DFT results

| Formula | Symmetry | Case | observed | Method | Remark | Result |
|---|---|---|---|---|---|---|
| hafnium zirconium niobium oxide (Hf2ZrNbO8) | P-42m, tetragonal | - | - | DFT (r2SCAN) | - | volume per atom 11.0 Å³/atom |
| phosphorus (P) | Pa-3, cubic | under 3 GPa pressure | - | DFT-LDA | doubtful | density of states within about 0.4 eV of the Fermi energy 0.346 states/eV per atom |
| Ag6GeSO8 | I41/amd, tetragonal | - | volume 14.42 Å³/atom (diffraction) | DFT (PBEsol) | - | volume per atom 13.5 Å³/atom |
| Ti-W-Ag-Cu compound Ti2W2AgCu5 | P4mm, tetragonal | - | - | PET-OMat-S (machine-learned potential) | - | volume per atom 14.4 Å³/atom |